Computed values

formula & symmetry & system & method & result & measured \\
\hline
AgFe$_5$O$_8$ & P4$_3$32 & - & r2SCAN+U & shear modulus G 64 GPa; Young's modulus (Y) 173 GPa & - \\
VMn$_2$Co$_3$B$_3$(3 1 1) surface & Pmma & - & r²SCAN & γ$_{surf}$ 2.83 J/m2 & - \\
Cu$_{18}$Zn$_2$O$_{15}$ & C2 & - & r2SCAN+rVV10 & ΔE$_f$ -0.73 eV/atom & - \\
Au$_2$Al$_3$ & R$\bar{3}$m & - & r²SCAN & volumetric mass density 8.42 g/cm³; atomisation energy per atom 3.96 eV/atom; electronic DOS g(E$_F$) 0.279 per eV per atom & - \\
Co$_3$O$_2$(TeO$_3$) & P$\bar{1}$ & - & r2SCAN+U+rVV10 & ΔE$_f$ -1.16 eV/atom & - \\
ScMnFe & Cmcm & double counting: fixed, kelvin: 600 & PBEsol+DMFT at 600 K with a fixed double counting & magnetic-ion contribution to the states at the poorer edge of the DMFT gap (0 if there is no gap or a wide band sets it) 0.00 % & - \\
covellite CuS & P63/mmc & - & r²SCAN & volumetric mass density 4.74 g/cm³; energy relative to competing phases 8 meV per atom; atomisation energy per atom 3.70 eV/atom; electronic DOS g(E$_F$) 0.28 per eV per atom & density 4.76 g/cm³ (covellite, natural, 0.14% Fe, 0.11% insoluble), cohesive energy 670.2 kJ/mol, or 3.473 eV per atom (298 K) \\
BiNbO4 & P3 & - & r2SCAN, harmonic & softest optical mode frequency at the Γ point (r2SCAN, negative for an unstable mode) 85 1/cm; r2SCAN wavenumber of the highest optical mode at Γ excluding the non-analytical term 852 1/cm; r2SCAN frequency of the softest cell-doubling mode (imaginary shown as negative) -73 1/cm; r2SCAN imaginary soft-mode frequency (most negative value, 0 if none) -73 1/cm; highest lattice vibrational frequency from the r2SCAN meta-GGA 941 1/cm & BiNbO4 (Pnna): highest zone-centre phonon 894 cm⁻¹ (powder, Raman scattering at room temperature) \\